We ran DFT (r2SCAN) on cubic YbPt (Pm-3m) and found that its formation enthalpy is -1.17 eV/atom.

When rhombohedral K3GdCu2S4 (R-3m) is calculated with DFT (r2SCAN), the calculated minimum direct band gap is 0.70 eV.

When Sr2ZnBi2 (Pmmn) is calculated with r2SCAN+rVV10, the modulus of rigidity (G) is 21 GPa and the Young's modulus is 52 GPa.

When monoclinic TlSbF4 (P21/c) is calculated with DFT (r2SCAN), the formation enthalpy is -2.34 eV/atom.

We ran DFT (r2SCAN) on tetragonal Eu5Nb4O16(AsO4) (I41/a) and found that its mass per unit volume is 6.61 g cm⁻³, its decomposition energy (negative if stable) is 3 meV/atom and its cohesion energy is 6.19 eV/atom.

We ran DFT (r2SCAN) on NaTl (Fd-3m) and found that its mass per unit volume is 7.19 g cm⁻³, its decomposition energy (negative if stable) is -18 meV/atom, its cohesion energy is 1.75 eV/atom and its total DOS at the Fermi energy is 0.26 per eV per atom.

We ran DFT (r2SCAN) on KInTe2 (I4/mcm) and found that its mass per unit volume is 4.82 g cm⁻³, its decomposition energy (negative if stable) is -80 meV/atom and its cohesion energy is 2.84 eV/atom.

When tetragonal silver tungsten sulfide (I-42m) is calculated with hybrid DFT (HSE06), the calculated minimum direct band gap is 2.50 eV.

We ran r2SCAN+rVV10 on rhombohedral cobalt(II) arsenate (R-3m) and found that its mass per unit volume is 5.48 g cm⁻³, its decomposition energy (negative if stable) is 63 meV/atom and its cohesion energy is 4.69 eV/atom. Experimentally, Co3(AsO4)2 (P21/c) has a density of 5.2 g/cm³ (single crystal, X-ray density, X-ray diffraction).

When tetragonal OsBrF5 (P4/n) is calculated with DFT (r2SCAN), the formation enthalpy is -1.60 eV/atom.

When trigonal Tc2OsC (P-3m1) is calculated with DFT (r2SCAN), the cell volume per atom is 11.9 Å3/atom.

When orthorhombic Cs2RbCrO4 (Pmmn) is calculated with r2SCAN+U (remark: the magnetic order is undecided), the net magnetization is 0.12 μ_B/atom.

When tetragonal BaCaHf2O6 (I-42m) is calculated with DFT (r2SCAN), the formation enthalpy is -3.60 eV/atom.

We ran DFT (r2SCAN) on Pt2ZnGa3 (P-4m2) and found that its bulk modulus B_0 is 131 GPa.

We ran DFT (r2SCAN) on Co3PtN (P63/mmc) and found that its mass per unit volume is 11.70 g cm⁻³, its decomposition energy (negative if stable) is 290 meV/atom, its cohesion energy is 4.74 eV/atom and its total DOS at the Fermi energy is 0.69 per eV per atom.

When rhombohedral Cs2Cd(CO3)2 (R-3m) is calculated with hybrid DFT (HSE06), the net magnetization is 0.00 μ_B/atom.

We ran r2SCAN+U on rhombohedral CrMoO3 (R-3) and found that its formation enthalpy is -2.15 eV/atom.

We ran r2SCAN+rVV10 on Ba3Ca3InBi2 (P-62m) and found that its calculated energy gap is 0.00 eV.

When NaPdSn2F11 (C2/m) is calculated with DFT (r2SCAN), the net magnetization is 0.00 μ_B/atom.

When triclinic MnRhF6 (P-1) is calculated with r2SCAN+U, the formation enthalpy is -2.27 eV/atom.

We ran HSEsol on PbBr2 (P-62m) and found that its calculated energy gap is 2.98 eV. Experiment gives PbBr2 (Pnma) a band gap of 4.1 eV (8 K, two-photon excitation spectroscopy).

When monoclinic ScCrF5 (C2/c) is calculated with a learned potential, harmonic, on a structure that the potential relaxed and DFT didn't, the minimum optical mode frequency at Γ from a machine-learning force field (MLFF, imaginary modes negative) is 35 cm⁻¹, the highest zone-centre mode wavenumber from an ML force field neglecting LO/TO splitting is 632 cm⁻¹, the minimum phonon frequency over cell-doubling q-points with a machine-learned interatomic potential (negative values denote imaginary frequencies) is -44 cm⁻¹, the largest imaginary phonon frequency from a machine-learning potential (given as negative, 0 if none) is -44 cm⁻¹ and the maximum phonon frequency (machine-learning potential) is 684 cm⁻¹.

We ran r2SCAN+rVV10 on tetragonal LaOsSi (P4/nmm) and found that its mass per unit volume is 9.23 g cm⁻³, its cohesion energy is 6.57 eV/atom and its total DOS at the Fermi energy is 0.719 per eV per atom.

When rhombohedral Ce2Mn8Al9 (R-3m) is calculated with DFT (r2SCAN), the max. atomic moment is 3.58 Bohr magnetons, the saturation magnetization is 0.92 T and the absolute spin polarisation at the Fermi level is 40 %.